{"compound": "FrY₂F₇", "space_group": "Cmmm", "system": "O dopant on a F site (site 2 of 3), 1/21 substitution", "method": "HSE06", "computed widest band gap in the vicinity of the Fermi level [eV]": 3.935, "computed ε(lowest unoccupied) − ε(highest occupied) [eV]": 3.600, "total magnetization of the cell [Bohr magnetons]": 1, "max. atomic spin moment m_s [Bohr magnetons]": 0.899}
{"compound": "Ca₂LaFeO₆", "space_group": "R-3", "system": "neutral Ca antisite on the La site, 40-atom supercell", "method": "HSE06", "remark": "not the ground state", "computed widest band gap in the vicinity of the Fermi level [eV]": 1.509, "computed ε(lowest unoccupied) − ε(highest occupied) [eV]": 0.000, "total magnetization of the cell [Bohr magnetons]": 13, "max. atomic spin moment m_s [Bohr magnetons]": 2.900}
{"compound": "ilmenite-type zinc metatitanate", "space_group": "R-3", "system": "Be dopant on a Zn site, 1/8 substitution", "method": "r2SCAN+rVV10", "computed widest band gap in the vicinity of the Fermi level [eV]": 3.378, "computed ε(lowest unoccupied) − ε(highest occupied) [eV]": 3.378, "lab value": "undoped ZnTiO3 (R-3): band gap 3.06 eV"}
{"compound": "Sc₂InAl₂N₅", "space_group": "Imm2", "system": "neutral In antisite on the Sc site (site 2 of 2), 50-atom supercell", "method": "DD-r2SCANH+SOC", "computed widest band gap in the vicinity of the Fermi level [eV]": 3.018, "computed ε(lowest unoccupied) − ε(highest occupied) [eV]": 3.018}
{"compound": "manganese dicyanamide", "space_group": "P4₂/mnm", "system": "O dopant on a N site (next to 1 C), 1/24 substitution", "method": "HSE06", "remark": "not the ground state", "computed widest band gap in the vicinity of the Fermi level [eV]": 3.141, "computed ε(lowest unoccupied) − ε(highest occupied) [eV]": 3.141, "max. atomic spin moment m_s [Bohr magnetons]": 4.444}
{"compound": "Zr2Se3Te", "system": "neutral Se-on-Te antisite in a sheet, 36-atom cell", "method": "HISS", "computed widest band gap in the vicinity of the Fermi level [eV]": 1.030, "computed ε(lowest unoccupied) − ε(highest occupied) [eV]": 1.030}
{"compound": "RbTl₃I₄", "space_group": "Cmmm", "system": "neutral O in an interstitial position, 32-atom supercell", "method": "DSH", "computed widest band gap in the vicinity of the Fermi level [eV]": 3.398, "computed ε(lowest unoccupied) − ε(highest occupied) [eV]": 3.398}
{"compound": "rhombohedral BiAlO3", "space_group": "R3c", "system": "In substituting for Al, 1 in 8", "method": "HSE06", "computed widest band gap in the vicinity of the Fermi level [eV]": 4.137, "computed ε(lowest unoccupied) − ε(highest occupied) [eV]": 4.137}
{"compound": "HgZn2S2Se", "space_group": "R3m", "system": "As substituting for S (next to 4 Zn), 1 in 8", "method": "revM11", "remark": "doubtful", "computed widest band gap in the vicinity of the Fermi level [eV]": 2.334, "total magnetization of the cell [Bohr magnetons]": 0.000, "max. atomic spin moment m_s [Bohr magnetons]": 0.000}
{"compound": "rubidium triiodide", "space_group": "Pnma", "system": "Na dopant on a Rb site, 1/8 substitution", "method": "evGW@r2SCAN", "computed widest band gap in the vicinity of the Fermi level [eV]": 4.283, "computed ε(lowest unoccupied) − ε(highest occupied) [eV]": 4.283}
{"compound": "Ga₃AlPAs₃", "space_group": "Pmm2", "system": "Hg dopant on an Al site, 1/4 substitution", "method": "HSE06", "computed widest band gap in the vicinity of the Fermi level [eV]": 1.466, "computed ε(lowest unoccupied) − ε(highest occupied) [eV]": 0.000}
{"compound": "calcium tellurate", "space_group": "P2/c", "system": "Sb dopant on a Ca site, 1/8 substitution", "method": "optB88-vdW", "computed widest band gap in the vicinity of the Fermi level [eV]": 1.406, "computed ε(lowest unoccupied) − ε(highest occupied) [eV]": 0.000}
{"compound": "Sr2Sb2O7", "space_group": "Imma", "system": "neutral O vacancy (site 1 of 3), 44-atom cell", "method": "HSE06", "computed widest band gap in the vicinity of the Fermi level [eV]": 1.719, "computed ε(lowest unoccupied) − ε(highest occupied) [eV]": 1.719, "lab value": "undoped Sr2Sb2O7 (Imma): band gap 3.86 eV"}
{"compound": "alpha-quartz silica", "system": "Li dopant on a Si site, 4.17% Li substitution", "method": "HSE06", "computed widest band gap in the vicinity of the Fermi level [eV]": 4.808, "computed ε(lowest unoccupied) − ε(highest occupied) [eV]": 1.136, "total magnetization of the cell [Bohr magnetons]": 3, "max. atomic spin moment m_s [Bohr magnetons]": 0.711, "lab value": "undoped SiO2 (quartz, P3121): band gap 9.0 eV (approximate)"}
{"compound": "stannite-type Cu₂HgSiTe₄", "system": "Pd dopant on a Cu site, 1/8 substitution", "method": "HSE06", "computed widest band gap in the vicinity of the Fermi level [eV]": 0.516, "computed ε(lowest unoccupied) − ε(highest occupied) [eV]": 0.000}
{"compound": "Mg₂Cd₄Se₃Te₃", "space_group": "Cm", "system": "In dopant on a Mg site (next to 3 Se and 1 Te), 1/6 substitution", "method": "r2SCAN+D3(BJ)", "computed widest band gap in the vicinity of the Fermi level [eV]": 0.751, "computed ε(lowest unoccupied) − ε(highest occupied) [eV]": 0.000}
{"compound": "Rb3KCu2P2", "space_group": "Pm", "method": "GW (G0W0@r2SCAN)", "computed widest band gap in the vicinity of the Fermi level [eV]": 1.765, "computed ε(lowest unoccupied) − ε(highest occupied) [eV]": 1.765}
{"compound": "barium tungstate", "space_group": "C2/c", "system": "Ni dopant on a W site, 1/4 substitution", "method": "r2SCAN", "remark": "doubtful", "computed widest band gap in the vicinity of the Fermi level [eV]": 2.494}
{"compound": "wolframite-type indium vanadate", "space_group": "P2/c", "system": "Ga dopant on a vanadium site, 1/4 substitution", "method": "r2SCANh", "computed widest band gap in the vicinity of the Fermi level [eV]": 1.491, "computed ε(lowest unoccupied) − ε(highest occupied) [eV]": 1.491, "total magnetization of the cell [Bohr magnetons]": 2, "max. atomic spin moment m_s [Bohr magnetons]": 0.834}
{"compound": "KZnSb", "space_group": "P-6m2", "system": "Li dopant on a Zn site, 1/8 substitution", "method": "HSE06", "remark": "doubtful", "computed widest band gap in the vicinity of the Fermi level [eV]": 1.144, "total magnetization of the cell [Bohr magnetons]": 0.000, "max. atomic spin moment m_s [Bohr magnetons]": 0.000}
{"compound": "AgCuHgGeSe₄", "space_group": "I-4", "method": "HSE06", "computed widest band gap in the vicinity of the Fermi level [eV]": 0.398, "computed ε(lowest unoccupied) − ε(highest occupied) [eV]": 0.398}
{"compound": "γ-GaSe", "space_group": "R3m", "system": "Te substituting for Se (site 2 of 2), 1 in 14", "method": "HSE06+D3(BJ)", "computed widest band gap in the vicinity of the Fermi level [eV]": 1.795, "computed ε(lowest unoccupied) − ε(highest occupied) [eV]": 1.795, "lab value": "undoped GaSe (R3m): band gap 2.0 eV"}
{"compound": "Sc₄In₃N₇", "space_group": "Immm", "system": "Ge dopant on an In site (site 2 of 2), 1/6 substitution", "method": "HSE06", "computed widest band gap in the vicinity of the Fermi level [eV]": 2.279, "computed ε(lowest unoccupied) − ε(highest occupied) [eV]": 0.000}
{"compound": "GaB₅P₆", "space_group": "Cm", "system": "neutral Ga antisite on the B site (site 2 of 5), 24-atom supercell", "method": "M05", "computed widest band gap in the vicinity of the Fermi level [eV]": 1.839, "computed ε(lowest unoccupied) − ε(highest occupied) [eV]": 1.839}
{"compound": "MgZn₅S₅Te", "space_group": "P3m1", "method": "HSE06", "computed widest band gap in the vicinity of the Fermi level [eV]": 1.280, "computed ε(lowest unoccupied) − ε(highest occupied) [eV]": 1.280}
{"compound": "Cd₂Hg₂Se₃Te", "space_group": "P1", "system": "Ag dopant on a Hg site (next to 2 Se and 2 Te), 1/8 substitution", "method": "HSE06", "computed widest band gap in the vicinity of the Fermi level [eV]": 0.326, "computed ε(lowest unoccupied) − ε(highest occupied) [eV]": 0.000}
{"compound": "CdHg₃Zn₄Te₈", "space_group": "Pmm2", "system": "In dopant on a Hg site (site 2 of 2), 1/6 substitution", "method": "OFR2", "computed widest band gap in the vicinity of the Fermi level [eV]": 0.299, "computed ε(lowest unoccupied) − ε(highest occupied) [eV]": 0.000}
{"compound": "MgPdCuO₄", "space_group": "Imma", "system": "neutral Pd vacancy, 28-atom supercell", "method": "HSE06", "computed widest band gap in the vicinity of the Fermi level [eV]": 1.292, "computed ε(lowest unoccupied) − ε(highest occupied) [eV]": 1.292, "total magnetization of the cell [Bohr magnetons]": 8, "max. atomic spin moment m_s [Bohr magnetons]": 1.000}
{"compound": "Cd₆Hg₂PS₇", "space_group": "Amm2", "system": "small pair separation", "method": "HSE06", "remark": "doubtful: the moment doesn't fit the electron count, so bands are partly filled on this k-mesh", "computed widest band gap in the vicinity of the Fermi level [eV]": 0.744, "computed ε(lowest unoccupied) − ε(highest occupied) [eV]": 0.000, "total magnetization of the cell [Bohr magnetons]": 1, "max. atomic spin moment m_s [Bohr magnetons]": 0.197}
{"compound": "MoGa₃", "space_group": "P4₂/mnm", "method": "r2SCANh", "computed widest band gap in the vicinity of the Fermi level [eV]": 0.629, "computed ε(lowest unoccupied) − ε(highest occupied) [eV]": 0.629}
{"compound": "Ge₂SnF₈", "space_group": "C2/m", "system": "H dopant on a F site (site 3 of 3), 1/24 substitution", "method": "HSE06", "computed widest band gap in the vicinity of the Fermi level [eV]": 4.932, "computed ε(lowest unoccupied) − ε(highest occupied) [eV]": 4.932}
{"compound": "copper metasilicate", "space_group": "Pmma", "method": "TASK", "remark": "not the ground state", "computed widest band gap in the vicinity of the Fermi level [eV]": 2.996, "computed ε(lowest unoccupied) − ε(highest occupied) [eV]": 1.266, "lab value": "CuSiO3 (dehydrated dioptase, R-3): band gap 3.52 eV (powder, 300 K, UV-VIS reflectance)"}